Computed values

## TiZnBi [I4/mmm]
PET-OMat-S (machine-learned potential) results
cell volume per atom: 21 A^3/atom

## TaPt2 [I4/mmm]
DFT-LDA results
cell volume per atom: 16 A^3/atom
expt.: TaPt2 (Cmcm): volume = 15.90 Å³/atom (diffraction)

## ordered Ag2CdSi0.5Ge0.5S2Se2 [Amm2]
PET-OMat-S (machine-learned potential) results
cell volume per atom: 25 A^3/atom

## WPd4 [I4/m]
DFT-LDA results
cell volume per atom: 14 A^3/atom